{"compound": "ScAsO4", "space_group": "I-4", "method": "CHGNet 0.3.0 (machine-learned potential)", "volume [Å³/atom]": 22.1}
{"compound": "TaZrCN", "space_group": "R3m, #160", "method": "AM05", "volume [Å³/atom]": 11.4}
{"compound": "LiC", "space_group": "Immm", "system": "+1.5% biaxial strain in the (001) plane", "method": "PBEsol", "remark": "without LO-TO splitting", "highest zone-center phonon [cm-1]": 1878, "expt.": "unstrained LiC (Immm): highest zone-centre phonon = 1872 cm⁻¹ (powder, Raman at room temperature)"}
{"compound": "Hf3Se5Te", "system": "two-dimensional crystal", "method": "PW91", "electron affinity [eV]": 4.98}
{"compound": "SnGeBi4Se8", "system": "two-dimensional crystal", "method": "PBEsol", "remark": "doubtful: the k-mesh, or the interpolation on it, may be too coarse", "work function [eV]": 5.51}
{"compound": "Zn4VGaO7", "space_group": "C2/c", "method": "PBE+U", "lattice constant a [Å]": 3.257, "lattice constant b [Å]": 5.668, "lattice constant c [Å]": 33.25, "β of the conventional cell [°]": 90.10}
{"compound": "Hf5S6Se4", "space_group": "Cm", "system": "-2% biaxial strain in the (001) plane", "method": "PBE+D3(BJ)", "volume [Å³/atom]": 22.0}
{"compound": "WMoS2Se2", "space_group": "Cm, #8", "system": "shear strain of +1.2% between the [010] and [001] directions", "method": "PBE+D3(BJ)", "remark": "without LO-TO splitting", "highest zone-center phonon [cm-1]": 429}